Computed values

| formula | symmetry | system | method | remark | volume [Å³ per atom] | experiment |
|---|---|---|---|---|---|---|
| RhSn2 | I4/mcm | -1% biaxial strain in the (001) plane | DFT (r2SCAN) | - | 19.5 | unstrained RhSn2 (I4/mcm): volume 19.25 Å³/atom (diffraction) |
| WNb3C2N2 | P3m1 | - | hybrid DFT (HSE06) | - | 10.7 | - |
| Mo<sub>3</sub>Pt<sub>2</sub>Cu<sub>3</sub> | #155 | - | hybrid DFT (HSE06) | - | 14.4 | - |
| FeZrF<sub>6</sub> | #123 | P4/mmm order with 67% unlike pairs | DFT (r2SCAN) | - | 17.1 | - |
| CuNiSnSe<sub>4</sub> | #74 | - | MACE-MPA-0 (machine-learned potential) | - | 21.6 | - |
| SrIrPb | #129 | at 4 GPa | DFT (r2SCAN) | - | 24.9 | - |
| NiGeTe<sub>2</sub> | #129 | - | r2SCAN+rVV10 | - | 25.1 | - |
| sulfur (S) | #154 | +4.5% biaxial strain in the (11-20) plane | rev-vdW-DF2 | doubtful: it relaxed to a cell whose proportions differ from the given one's by over 8% | 25.2 | unstrained S (Fddd): volume 26.15 Å³/atom (293 K, diffraction) |
| NaCuSe | #67 | +2% biaxial strain in the (001) plane | TM | - | 23.4 | unstrained NaCuSe (P4/nmm): volume 19.11 Å³/atom (diffraction) |
| LiY<sub>2</sub>RuO<sub>6</sub> | #12 | at 10 GPa | DFT (PBEsol) | - | 10.3 | - |
| AuPd<sub>2</sub>NiSn<sub>2</sub> | #156 | - | hybrid DFT (HSE06) | - | 16.4 | - |
| Cu<sub>3</sub>AgZn<sub>2</sub>Si<sub>2</sub>Se<sub>8</sub> | #5 | - | PET-OMAD-S (machine-learned potential) | - | 21.4 | - |
| Ni8PdAuSn2 | P-1 | - | SOGGA | - | 12.6 | - |
| nickel oxide (NiO) | #139 | spins parallel | DFT (LDA) | doubtful | 8.3 | NiO (Fm-3m): volume 9.12 Å³/atom (diffraction) |
| Au4Ag5 | I4/mmm | - | DFT (PBEsol) | - | 16.7 | - |
| Cu<sub>2</sub>HfSSe<sub>2</sub> | #12 | -2.4% uniaxial strain along [010] | BEEF-vdW | - | 20.8 | - |
| Co<sub>2</sub>Al<sub>5</sub> | #194 | - | EAM (force field) | doubtful: the cells may differ in a second way, such as a distortion that only some of them made, so their differences needn't come from the stated change | 13.4 | volume 13.67 Å³/atom (diffraction) |
| LaLu<sub>2</sub>TaO<sub>7</sub> | #63 | +0.75% biaxial strain in the (001) plane | DFT (PBEsol) | - | 13.3 | - |
| Sn3In2Se6 | P-31m | - | DFT (r2SCAN) | - | 27.6 | - |
| Ta5W | P-3m1 | - | MACE-MPA-0 (machine-learned potential) | - | 17.8 | - |
| AgCu | #123 | -2.25% uniaxial strain along [110] | PET-OMat-S (machine-learned potential) | - | 14.8 | - |
| LiSeAsO | #8 | - | DFT (r2SCAN) | - | 18.9 | - |
| TiTaIrNi<sub>5</sub> | #25 | -1% biaxial strain in the (010) plane | PET-OMat-S (machine-learned potential) | - | 12.4 | - |
| C<sub>6</sub>F<sub>4</sub>I<sub>2</sub> | #14 | at 1.5 GPa | HSE06+D3 | - | 16.4 | C6F4I2 (P21/c) at ambient pressure: volume 17.39 Å³/atom (180 K, diffraction) |